When BaBiCaO6Ta (space group R3) is calculated with HSE, the average volume per atom is 15.0 Å3/atom. When dolomite-type C2MgO6Sr is calculated with SevenNet-l3i5 (machine-learned potential), the incompressibility is 80 GPa. We ran HSE on HgS2Sn (space group P-3m1) (remark: doubtful: it relaxed to a cell whose proportions differ from the given one's by over 8%) and found that its average volume per atom is 28.9 Å3/atom. When Co2NiPt5 (space group I4/mmm) is calculated with EAM (force field), the Hill shear modulus is 72.00 GPa, the VRH-averaged elastic modulus E is 197.2 GPa, the highest zone-center phonon frequency of the computed cell is 225.8 cm^-1, the ΔE_mix vs. Pm-3m Ni3Co and Pm-3m Pt3Co is -45.56 meV atom⁻¹, the ν (Hill average) is 0.370 and the polycrystalline longitudinal elastic wave velocity vl is 4.413 km/s. When Pb3CdSnS5 (space group R3m) is calculated with r²SCAN, the computed minimum vertical band gap is 0.612 eV. When rock-salt PbSe (space group Fm-3m) (at p = 2 GPa) is calculated with HSE, the a-axis length is 6.097 Å, the crystal density is 8.386 g/cm3, the average distance from each atom to its closest neighbor is 3.049 Å, the min. Pb–1NN distance is 3.049 Å, the distance from lead to the furthest atom in its first coordination sphere is 3.049 Å and the ΔV/V0 is -3.568 %. When PbSe (Fm-3m) at ambient pressure is measured, the density is 8.1 g/cm³ (300 K). When PbSe (rock salt, Fm-3m) at ambient pressure is measured, a = 6.097 Å (1.2 K, neutron powder diffraction). We ran r²SCAN on TaVNi6 (space group Cmmm) (+3% uniaxial strain along [100]) and found that its distance from vanadium to the furthest atom in its first coordination sphere is 2.585 Å and its average transverse strain is -0.837 %. When Al3Ni2Ti (space group P4/mmm) is calculated with r²SCAN, the average volume per atom is 13.1 Å3/atom. When As2GeMgO8 (space group C2/m) is calculated with HSE, the crystal density is 4.537 g/cm3, the average distance from each atom to its closest neighbor is 1.713 Å, the a-axis length is 7.968 Å, the b is 5.353 Å, the cell length c is 6.434 Å and the interaxial angle β in the conventional cell is 91.65 deg. We ran GGA-PBEsol on InMo3 (space group Pm-3n) and found that its ν (Hill average) is 0.306, its polycrystalline longitudinal elastic wave velocity vl is 5.936 km/s, its transverse sound velocity vt of the polycrystalline aggregate is 3.136 km/s and its elastic Debye temperature θD is 412.4 K. We ran PBEsol+D3(BJ) on AgCdCl3 (space group C2/m) and found that its ΔHf is -0.85 eV per atom. When Sc2AlN3 (space group Pmmm) is calculated with PET-OMat-S (machine-learned potential), the Hill shear modulus is 154.5 GPa, the VRH-averaged elastic modulus E is 371.7 GPa, the ν (Hill average) is 0.203, the polycrystalline longitudinal elastic wave velocity vl is 10.01 km/s, the transverse sound velocity vt of the polycrystalline aggregate is 6.114 km/s and the elastic Debye temperature θD is 913.9 K. We ran PET-MAD-S 1.6 (machine-learned potential) on GaIn2Zr (space group I4/mmm) (at p = 1 GPa) (remark: without LO-TO splitting) and found that its ω_max(Γ) is 195 cm^-1. When Sr2TaNO3 (space group Cmcm) is calculated with GGA-PBEsol, the min. optical phonon freq. at Γ (imag. as negative) is -81.34 cm^-1. We ran LMBJ on AsCsZn (space group P4/nmm) and found that its electron effective mass is 0.26 m₀. We ran PET-OMat-S+D3(BJ) (machine-learned potential) on Ga4InP5 (space group I-4m2) and found that its incompressibility is 77 GPa. When CsF8P2Rb (space group C2) is calculated with SevenNet-l3i5+D3(BJ) (machine-learned potential) (remark: without LO-TO splitting), the ω_max(Γ) is 810 cm^-1. We ran LDA on AsMgO3 (space group R-3) and found that its computed band gap Eg is 2.09 eV. When AsCd2P3Si2 (space group C2) is calculated with MACE-MPA-0 (machine-learned potential), the Hill shear modulus is 28.88 GPa, the VRH-averaged elastic modulus E is 76.80 GPa, the ν (Hill average) is 0.329, the polycrystalline longitudinal elastic wave velocity vl is 5.237 km/s, the transverse sound velocity vt of the polycrystalline aggregate is 2.642 km/s and the elastic Debye temperature θD is 312.3 K. We ran LDA on Cs2RbPF6 (space group Fm-3m) (on the lattice of Cs2RbAsF6) (remark: without LO-TO splitting) and found that its ω_max(Γ) is 497 cm^-1. We ran HSE on CaTaN2 (space group R-3m) and found that its computed band gap Eg is 0.00 eV. When WO3 (space group P-421m) (-0.75% biaxial strain in the (100) plane) is calculated with r²SCAN, the ⟨σ∥⟩ (tension positive) is 0.026 GPa. When Ga2NTi6 (space group I4/mmm) is calculated with MACE-MPA-0 (machine-learned potential) (remark: doubtful), the polycrystalline longitudinal elastic wave velocity vl is 6.170 km/s, the transverse sound velocity vt of the polycrystalline aggregate is 3.101 km/s and the elastic Debye temperature θD is 419.8 K. When Al4AuRh3 (space group P4/mmm) is calculated with r²SCAN, the a-axis length is 2.973 Å, the cell length c is 12.60 Å, the crystal density is 9.150 g/cm3 and the average distance from each atom to its closest neighbor is 2.601 Å. When VSe (space group P63/mmc) is calculated with HSE (remark: not the ground state), the total magnetic moment per atom is 1.50 μ_B/atom. We ran HSEsol on AuCdCuGeS3Te (space group P1) (at p = 2 GPa) and found that its computed band gap Eg is 0.89 eV. We ran r²SCAN on AsNO (space group P32) (remark: without LO-TO splitting) and found that its ω_max(Γ) is 1024 cm^-1. When Br2FrK2ORb (space group I4mm) is calculated with PET-MAD-S 1.6+D3(BJ) (machine-learned potential), the average volume per atom is 35.0 Å3/atom. We ran r²SCAN on Al2InN3 (space group Imm2) (+1.2% (001) biaxial strain) and found that its min. optical phonon freq. at Γ (imag. as negative) is 174.1 cm^-1, its lattice thermal conductivity (κxx + κyy + κzz)/3 at 300 K is 78.12 W/(m K) and its lattice thermal conductivity (κxx + κyy + κzz)/3 at 300 K with one isotope per element is 78.48 W/(m K). We ran HSE03 on RuTa5 (space group P4/mmm) and found that its electronic density of states near the Fermi level (within about 0.2 eV) is 0.612 states/eV per atom. When MgO4Zn3 (space group P-4m2) (using the CdZn3O4 cell parameters) is calculated with r2SCAN0, the computed band gap Eg is 3.71 eV. In experiments on Mg0.25Zn0.75O (alloy, wurtzite, P63mc), the band gap is 3.8 eV (film, 300 K, optical absorption). When LaTi2NiPd (space group I4mm) is calculated with MS-B86bl, the electronic density of states near the Fermi level (within about 0.2 eV) is 0.901 states/eV per atom.